Simulation summary

| Crystal | Symmetry | System | Method | Remark | Result | experiment |
|---|---|---|---|---|---|---|
| GeBiSbTe₄ | Pm, No. 6 | 2D sheet, 1 layer | r2SCAN+rVV10 | doubtful | ionization energy 5.3 eV | - |
| CrB-type YGe | Cmcm, No. 63 | (110) face, 7.9 Å film | GGA-PBEsol | - | surface energy σ 1.7 J/m^2 | - |
| MgY₃Ag₄ | P4/mmm, No. 123 | indium substitutional on silver (In_Ag), 1 in 16 | r²SCAN | - | near-Fermi-level density of states (DOS, window half-width ≈ 0.4 eV) 0.656 states/eV per atom | - |
| pyrochlore cadmium pyrotantalate | - | - | MACE-MPA-0+D3(BJ) (machine-learned potential) | - | mean atomic volume 13 Å³ per atom | volume 12.71 Å³/atom (diffraction) |
| NiNbGe₂ | P4/nmm, No. 129 | (100) face, 11.0 Å film | HSE06 | doubtful: it includes the strain energy of another functional's geometry | surface energy σ 2.1 J/m^2 | - |
| Fe₅Ir₄ | I4/mmm, No. 139 | (110) face, 11.0 Å film | MACE-MPA-0 (machine-learned potential) | - | surface energy σ 2.4 J/m^2 | - |
| VIr₂Zn | P4/mmm, No. 123 | copper substitutional on zinc (Cu_Zn), 1 in 8 | HSE06 | - | near-Fermi-level density of states (DOS, window half-width ≈ 0.4 eV) 0.503 states/eV per atom | - |
| CaPd₂Ag₄ | I4/mmm, No. 139 | - | optPBE-vdW | - | near-Fermi-level density of states (DOS, window half-width ≈ 0.4 eV) 0.346 states/eV per atom | - |
| Mg₂PdBi | P4/mmm, No. 123 | - | PET-OMat-S (machine-learned potential) | doubtful: it relaxed to a cell whose proportions differ from the given one's by over 8% | lowest zone-center optical phonon frequency (negative if imaginary) 17.26 cm^-1 | - |
| Sn₂HgBi₂ | P-1, No. 2 | (001) face, 17.2 Å film | r²SCAN | - | work function φ 4.2 eV | - |
| Y₃Ag₃Al₈ | C2/m, No. 12 | zinc substitutional on aluminum (Zn_Al) (5-fold site), 1 in 16 | r2SCAN+D3(BJ) | - | near-Fermi-level density of states (DOS, window half-width ≈ 0.4 eV) 0.287 states/eV per atom | - |
| Ti₃AuH₃ | Pm-3n, No. 223 | molybdenum substitutional on titanium (Mo_Ti), 1 in 12 | GGA-PBEsol | - | substitution energy 1.2 eV | - |
| FePtPd₃Ni₃ | P-4m2, No. 115 | neutral platinum-on-palladium antisite (Pt_Pd) (next to 2 Fe, 6 Ni, 2 Pd and 2 Pt), 32-atom cell | r²SCAN | - | near-Fermi-level density of states (DOS, window half-width ≈ 0.4 eV) 0.917 states/eV per atom; spin polarization ratio near the Fermi energy -64.64 %; net spin magnetization integrated over the cell 28.29 Bohr magnetons; largest local magnetic moment (spin contribution) 3.437 Bohr magnetons | - |
| GdTl₉Te₆ | I4/m, No. 87 | mercury substitutional on thallium (Hg_Tl) (9-fold site), 1 in 18 | GGA-PBEsol | - | substitution energy 0.6 eV | - |
| Sr₂FeTaO₆ | P2₁/c, No. 14 | (010) face, 8.4 Å film | PBEsol+DMFT | not the ground state | calculated band gap 3.0 eV | Sr2FeTaO6 (alloy, Pnma): band gap 2.08 eV (nanostructure, diffuse reflectance) |
| indium(III) telluride | C2/m, No. 12 | 2D sheet, 1 layer | LDA | - | E_vac − E_CBM 4.4 eV | - |